Computed values

At the MACE-MPA-0 (machine-learned potential) level, CsPbSnCl5 in Fmmm, #69 shows a volume of 33.4 Å³ per atom. Experimentally, unstrained SiO2 (P41212) has a highest zone-centre phonon of 1196 cm⁻¹ (powder, infrared spectroscopy). At the GGA-PBEsol level, α-cristobalite SiO2 in P41212 (+0.75% biaxial strain in the (001) plane) (remark: without LO-TO splitting) shows a highest zone-center phonon of 1187 cm⁻¹. According to PET-OMat-S (machine-learned potential), Au3Ag2Cu7 in P-4m2 has a volume of 14.4 Å³ per atom. According to HSE, Y2OTe2 in P-6m2, #187 (-1% uniaxial strain along [0001]) has a calculated band gap of 1.27 eV.